1. cubic Laves phase MgCu2: optB86b-vdW isotropic shear modulus 38.5 GPa, isotropic Young's modulus 102 GPa, isotropic Poisson's ratio 0.322, elastic constant C11 135 GPa, elastic constant C12 76.1 GPa, elastic constant C13 76.1 GPa [experiment: shear modulus 36 GPa (Voigt average from measured stiffnesses), C11 123 GPa, C12 71.7 GPa]
2. alpha-germanium(II) telluride: revPBE isotropic shear modulus 19.4 GPa, isotropic Young's modulus 46.5 GPa, isotropic Poisson's ratio 0.202, elastic constant C11 77.7 GPa, elastic constant C12 16.2 GPa, elastic constant C13 14.1 GPa [experiment: shear modulus 20 GPa (resonant ultrasound spectroscopy at room temperature), Young's modulus 58.5 GPa (rhombohedral, ceramic, 300 K, derived from ultrasonic sound velocities), Poisson's ratio 0.27 (resonant ultrasound spectroscopy at room temperature)]